compound  symmetry  method  volume [A^3/atom]  measured
Zn(OH)Cl  Pmn2<sub>1</sub>  r²SCAN  13.0  -
Y<sub>4</sub>C<sub>7</sub>  P2<sub>1</sub>/c  r²SCAN  14.5  -
Ga2SiF6  Fm-3m  r2SCAN+rVV10  14.2  -
petzite (AuAg3Te2)  -  r2SCAN+rVV10  23.2  volume 23.30 Å³/atom (diffraction)